Computed values

DFT-PBEsol predicts that TiSiO4 (Cmmm, #65) has a cell volume per atom of 9.1 Å³/atom.

PET-OMAD-S+D3(BJ) (machine-learned potential) predicts that LiInO2 (R3m) has a cell volume per atom of 11.1 Å³/atom.

DFT-HSE06 predicts that Ti2MnVPt4 (Cmmm, #65) has a cell volume per atom of 15.0 Å³/atom.

DFT-HSE06 gives InAlB2Sb4 (Pmm2, #25) a cell volume per atom of 24.4 Å³/atom.

DFT (LDA) gives AgNi2Sn (P4/mmm, #123) a cell volume per atom of 13.8 Å³/atom.

DFT-r2SCAN predicts that MgYAu2Ga2 (P-3m1, #164) has a cell volume per atom of 19.3 Å³/atom.

DFT (LDA) gives ZnHg4S2Te3 (R3m, #160) a cell volume per atom of 28.3 Å³/atom.

DFT-PBEsol predicts that PbTe2 (I4/mcm, #140) has a cell volume per atom of 32.0 Å³/atom.

Experimentally, SiS2 (I-42d) has a volume of 21.34 Å³/atom (diffraction). PET-OMat-S+D3(BJ) (machine-learned potential) predicts that CdI2-type SiS2 has a cell volume per atom of 18.0 Å³/atom.

MACE-MPA-0 (machine-learned potential) predicts that In3GaN3Sb (Pmm2, #25) has a cell volume per atom of 18.1 Å³/atom.

rVV10 gives VSeTe (P3m1, #156) a cell volume per atom of 23.8 Å³/atom.

PBEsol+D3(BJ) predicts that In3Al2P3As2 (Imm2, #44) has a cell volume per atom of 24.1 Å³/atom.

DFT (LDA) predicts that ordered Sc0.5Ga0.5N (R-3m, #166) has a cell volume per atom of 10.0 Å³/atom.

DFT-PBEsol predicts that chalcopyrite-type CuPN2 (-2.4% uniaxial strain along [001]) has a cell volume per atom of 9.4 Å³/atom.

MS1 predicts that Ga4N3P (P3m1, #156) has a cell volume per atom of 13.4 Å³/atom.

DFT (LDA) predicts that cubic GaSb (at 4 GPa) has a cell volume per atom of 26.0 Å³/atom.